First-principles data

## MgTe in P-3m1
MS1 results
calculated direct band gap: 2.512 eV
measured: MgTe (F-43m): band gap 3.5 eV (quoted in the Experimental column of Table 1)

## L12 TiAl3 in Pm-3m, -0.5% biaxial strain in the (001) plane
LAK results
mean density of states in a window of roughly ±0.2 eV centred on E$_{F}$: 0.539 states/eV per atom
average band velocity magnitude at E$_{F}$: 5.512 10⁵ m/s
E$_{strain}$: 2.182 meV atom⁻¹
direction-averaged in-plane stress σ$_{ip}$ (positive for tension): -1.372 GPa

## ZnCsI$_{3}$ in Cmc2$_{1}$, under an applied pressure of 1.5 GPa
r2SCAN results
lowest ω$_{opt}$(Γ) (< 0 if imaginary): 23.53 cm-1
mean high-frequency relative permittivity: 3.806
isotropically averaged refractive index n(λ → ∞): 1.951

## CdHg3ZnSTe4 in Cm
MACE-MPA-0 (machine-learned potential) results
Voigt–Reuss–Hill shear modulus: 14.87 GPa
Young's modulus (Voigt–Reuss–Hill average): 39.33 GPa
max. Γ phonon freq. (computed cell): 242.8 cm-1
enthalpy of mixing ΔH$_{mix}$ from the Cm end members Cd$_{4}$ZnSTe$_{4}$ and Hg$_{4}$ZnSTe$_{4}$: -10.21 meV atom⁻¹
ν$_{H}$: 0.322
aggregate compressional wave velocity V$_{P}$: 2.926 km s⁻¹

## VTi$_{2}$Ge$_{2}$Si$_{4}$ in C222
HSEsol results
mean density of states in a window of roughly ±0.2 eV centred on E$_{F}$: 0.257 states/eV per atom

## Rb3SO4F in P-43m
r2SCAN results
electron effective mass: 0.50 m₀

## CoFeSi$_{2}$ in P4/mmm
SCAN results
mean density of states in a window of roughly ±0.2 eV centred on E$_{F}$: 0.362 states/eV per atom
average band velocity magnitude at E$_{F}$: 3.848 10⁵ m/s
spin polarization near E$_{F}$: 69.12 %
maximum local spin moment: 0.650 Bohr magnetons

## TiLu$_{2}$MgO$_{6}$ in R-3
PET-OMAD-S (machine-learned potential) results
lowest ω$_{opt}$(Γ) (< 0 if imaginary): 110.8 cm-1
average lattice thermal conductivity at 300 K: 2.057 W/(m K)
basal-plane (⊥ c) lattice thermal conductivity at T = 300 K: 2.049 W/(m K)
phonon thermal conductivity along the c-axis at 300 K: 2.072 W/(m K)
κ$_{l}$,avg (300 K, no isotope scattering): 2.062 W/(m K)

## Pd$_{2}$Nb in Immm
optB88-vdW results
mean density of states in a window of roughly ±0.2 eV centred on E$_{F}$: 0.613 states/eV per atom
average band velocity magnitude at E$_{F}$: 5.533 10⁵ m/s

## stannite Cu2ZnGeSe4 in I-42m
HSE06 results
average volume per atom: 22.1 Å³/atom
measured: volume 21.73 Å³/atom (diffraction)

## Au$_{2}$La$_{4}$O in I4/mmm
MACE-MPA-0 (machine-learned potential) results
enthalpy of formation: -1.30 eV/atom

## LaTiCu2Ga in I-4m2, on the lattice of LaTiIr2Ga
r2SCAN results
c-axis resistivity–mean free path product: 24.47 10⁻¹⁶ Ω m²